Compound	Symmetry	System	Theory	Remark	Result	observed
CoO₇Sn₃	P1̄	-	DFT-r2SCAN	-	largest local moment 2.48 Bohr magnetons; magnetization 0.00 T; min(E_non-FM) − EFM -6 meV per magnetic atom	-
CLa₅Sb₃ (101̄2) surface	P6₃/mcm	-	DFT-r2SCAN	-	surface energy per unit area 0.89 J/m²	-
Al₃Fe₁₀Pd₁₇ (001) surface	Cmmm	-	the study of adsorption in BEEF-vdW (on RPBE's structures)	-	σ_BEEF-vdW(ΔE_ads(O)) 0.39 eV	-
Gd₆LaN₁₀NaZr₂	P6̄m2	-	DFT-HSE06	-	calculated direct band gap 1.01 eV	-
N₂O₆Ti₇	Fm3̄m	-	DFT-r2SCAN	-	net magnetic moment μ 0.00 Bohr magnetons per atom	-
BaCa₂N₆Si₂Sr₂	C2/c	-	DFT-r2SCAN	-	bulk elastic modulus 89 GPa	-
Y7ScO12	C2/c	(11-1) surface	DFT-r2SCAN	-	surface energy per unit area 1.04 J/m²	-
cobalt aluminide (CoAl)	Imma	(001) surface plane	DFT-r2SCAN	-	work function 4.89 eV	-
ReTa₂Zn (310) surface	Fm3̄m	-	DFT-PBEsol	-	work function 4.37 eV	-
Ag₂Hg₂S₂Se₂SiTe	C2	-	DFT-r2SCAN	-	net magnetic moment μ 0.00 Bohr magnetons per atom	-
MoSi6PSe8S8	P1	-	r2SCAN+rVV10	the magnetic order is undecided	largest local moment 0.66 Bohr magnetons; magnetization 0.02 T; min(E_non-FM) − EFM 0.0 meV per magnetic atom	-
CuPd(HCO₃)(NO₃)₃ (100) surface	P2₁	-	r2SCAN+U+rVV10	-	E_vac − E_VBM 6.79 eV	-
Co₂CuPt₅	I4/mmm	-	DFT-r2SCAN	-	net magnetic moment μ 0.69 Bohr magnetons per atom	-
F₅NaSn₂	P4₂/nbc	-	DFT-r2SCAN	-	self-trapped hole level depth 2.61 eV; self-trapping energy EST of a hole 1.01 eV; hole polaron hopping barrier 0.38 eV	-
Cs₂Ge₃S₁₂Sc₁₂	C2/m	-	DFT-r2SCAN	-	net magnetic moment μ 0.00 Bohr magnetons per atom	-
AlGaLiNO₂	Cmc2₁	-	DFT-HSE06	-	E_f -2.01 eV atom⁻¹	-
lithium gallium selenide (LiGaSe₂)	P4̄m2	-	r2SCAN+rVV10	-	volume per atom 22.7 Å3/atom	LiGaSe2 (Pna21): volume = 22.98 Å³/atom (diffraction)
STa₃ (001) surface	P4/nmm	-	r2SCAN+rVV10	-	work function 4.00 eV	-
KMgMnAs2	I-4m2	-	DFT-r2SCAN	-	shear elastic modulus 16 GPa; elastic modulus 40 GPa	-
Cu5SbSiS7	P1	-	DFT-r2SCAN	-	volume per atom 18.6 Å3/atom	-
Cd₆ClHS₇Zn	Pmn2₁	-	r2SCAN+rVV10	-	ρ 4.43 g/cc; energy above the lowest-energy combination of other phases 28 meV atom⁻¹; E_coh per atom 2.97 eV atom⁻¹	-
Ba₂CoSi	R3m	-	DFT-r2SCAN	-	ρ 4.18 g/cc; energy above the lowest-energy combination of other phases 171 meV atom⁻¹; E_coh per atom 3.53 eV atom⁻¹; electronic density of states at the Fermi level N(EF) 0.41 per eV per atom	-
HgZr4N3	P63/mmc	(10-12) surface	DFT-r2SCAN	-	surface energy per unit area 1.90 J/m²	-
In₂O₄W	C2	-	DFT-HSE06	-	calculated direct band gap 2.90 eV	-
K2Ti2O5	C2/m	-	DFT-HSE06	-	calculated band-gap energy 5.04 eV	-
CdHg₂S₃	Cc	-	r2SCAN+rVV10	-	ρ 6.64 g/cc; energy above the lowest-energy combination of other phases 32 meV atom⁻¹; E_coh per atom 2.40 eV atom⁻¹	-
AgInHfS4	P4122	-	r2SCAN+rVV10	-	ρ 5.67 g/cc; energy above the lowest-energy combination of other phases 7 meV atom⁻¹; E_coh per atom 4.62 eV atom⁻¹	-
B₄YZr	P6/mmm	-	DFT-r2SCAN	-	volume per atom 11.1 Å3/atom	-
C₂TlZr₄ (0001) surface	P6₃/mmc	-	DFT-r2SCAN	-	surface energy per unit area 1.68 J/m²	-
KSeTe₂Th₂	P3̄m1	-	DFT-r2SCAN	-	shear elastic modulus 20 GPa; elastic modulus 52 GPa	-
Li2BeGeSe4	I-4	(100) surface, against: water	band alignment (HSE06, as a correction to r2SCAN+rVV10)	a learned potential puts a cut that couldn't be used 0.05 J/m² lower	CBM energy above the H⁺/H₂ level at pH 7 (HSE06) 0.13 eV; E(O₂/H₂O) − EV (HSE06, pH 7) 1.48 eV; lesser of the H₂ and O₂ evolution margins in neutral water at the lowest-energy facet with the HSE06 hybrid functional 0.13 eV	-
AuCu₁₅Gd₇O₃₂Ta	P1	-	r2SCAN+U	-	bulk elastic modulus 172 GPa	-